Q: What does r²SCAN give for Hg substituting for Ga (site 2 of 3) in Ca2Ir3ZnGa4 [P-4m2] (1 in 16)?
A: The electronic DOS in a window of about ±0.4 eV centered on the Fermi energy is 0.429 states/eV per atom.

Q: What does PBEsol give for MgCN<sub>2</sub> [I-42d]?
A: The electron effective mass m* is 0.75 m_0.

Q: What does r²SCAN+D3(BJ)-ATM give for a neutral W-on-Se antisite defect (site 3 of 4) in Nb<sub>2</sub>WMoSe<sub>8</sub> [P-6m2] (36-atom cell)?
A: The electronic DOS in a window of about ±0.4 eV centered on the Fermi energy is 0.318 states/eV per atom.

Q: What does MACE-MPA-0 (machine-learned potential) give for NaCoF3 [Pnma] (remark: not the ground state)?
A: The cell volume per atom is 12.5 Å3/atom.
In experiments on NaCoF3 (Pnma), the volume is 11.83 Å³/atom (293 K, diffraction).

Task: estimate the HSE06 result for Sn substituting for As in InGa3P2As2 [Amm2] (1 in 8) (remark: doubtful).
Answer: total magnetic moment per cell 0.000 μB and maximum spin magnetic moment on a single atom 0.000 μB

Task: estimate the r²SCAN result for the TaPd<sub>2</sub> (100) surface [Immm] (4.3 Å film).
Answer: electronic DOS in a window of about ±0.2 eV centered on the Fermi energy 0.849 states/eV per atom

Q: What does r²SCAN give for Mg<sub>5</sub>ZrTa<sub>3</sub> [Imm2]?
A: The B<sub>0</sub> is 75 GPa.

Q: What does HSE06 give for a neutral S vacancy defect (next to 6 Zr) in HfZrCS [P-6m2] (32-atom cell, from the pure elements) (remark: doubtful: it includes the strain energy of another functional's geometry)?
A: The ΔE<sub>f</sub> is 4.42 eV.

Q: What does r²SCAN give for the (001) surface of FeRh4 [I4/mmm] (9.2 Å film) (remark: not the ground state; doubtful)?
A: The electronic DOS in a window of about ±0.2 eV centered on the Fermi energy is 1.458 states/eV per atom, the DOS spin polarization near E<sub>F</sub> is -1.02 % and the maximum spin magnetic moment on a single atom is 3.244 μB.

Q: What does HSE06 give for Ca<sub>2</sub>HfTaN<sub>4</sub> [P2/m]?
A: The electronic DOS in a window of about ±0.4 eV centered on the Fermi energy is 0.170 states/eV per atom.

Q: What does LDA give for Hf substituting for Ta in 2H-TaS<sub>2</sub> [P6<sub>3</sub>/mmc] (7.14% Hf) (remark: doubtful: the cells may differ in a second way, such as a distortion that only some of them made, so their differences needn't come from the stated change)?
A: The electronic DOS in a window of about ±0.4 eV centered on the Fermi energy is 0.615 states/eV per atom.

Q: What does rev-vdW-DF2 give for a neutral N vacancy in Hf2AlN MAX phase [P63/mmc] (32-atom cell)?
A: The electronic DOS in a window of about ±0.4 eV centered on the Fermi energy is 0.441 states/eV per atom.